{"formula": "ThOBr", "sg": "P4/nmm, no. 129", "xc": "r2SCAN+rVV10", "volume [Å³/atom]": 21.2}
{"formula": "K2TlBiCl6", "sg": "P21", "xc": "r2SCAN+rVV10", "volume [Å³/atom]": 30.7}
{"formula": "NaCuSiS3", "sg": "Cc, no. 9", "xc": "r2SCAN+rVV10", "volume [Å³/atom]": 19.7}
{"formula": "SrPd5", "sg": "P6/mmm, no. 191", "xc": "r²SCAN", "volume [Å³/atom]": 18.6, "experiment": "volume = 18.66 Å³/atom (diffraction)"}
{"formula": "Ba2MnFeO6", "sg": "R-3m, no. 166", "xc": "r²SCAN", "volume [Å³/atom]": 12.9}
{"formula": "H3AsO4", "sg": "P1", "case": "no spin", "xc": "r2SCAN+rVV10", "volume [Å³/atom]": 9.1}
{"formula": "UOI", "sg": "P4/nmm, no. 129", "xc": "r2SCAN+D4", "volume [Å³/atom]": 25.3}
{"formula": "Lu3Rh2In4", "sg": "P-6, no. 174", "xc": "GGA-PBE", "volume [Å³/atom]": 22.0}
{"formula": "calcium dioxide (CaO2)", "sg": "I4/mmm, no. 139", "xc": "r2SCAN+rVV10", "volume [Å³/atom]": 11.8}
{"formula": "disodium manganate (Na2MnO4)", "sg": "Fd-3m, no. 227", "xc": "r²SCAN", "volume [Å³/atom]": 12.2}
{"formula": "Si3(PO4)N3", "sg": "R3m", "xc": "r²SCAN", "volume [Å³/atom]": 9.5}
{"formula": "tungsten(VI) oxytetrafluoride (WOF4)", "sg": "I4, no. 79", "xc": "r²SCAN", "volume [Å³/atom]": 14.2, "experiment": "WOF4 (C2/m): volume = 14.86 Å³/atom (diffraction)"}
{"formula": "RuOCl2", "sg": "Cmmm, no. 65", "xc": "GGA-PBE", "volume [Å³/atom]": 23.0}
{"formula": "CrO", "sg": "P42/mmc", "xc": "PBE+U", "volume [Å³/atom]": 12.3}
{"formula": "CsCuI2", "sg": "I-4m2, no. 119", "xc": "r²SCAN", "volume [Å³/atom]": 37.1}
{"formula": "Li2Mn2Hg13O3", "sg": "Pm, no. 6", "xc": "r²SCAN", "volume [Å³/atom]": 21.6}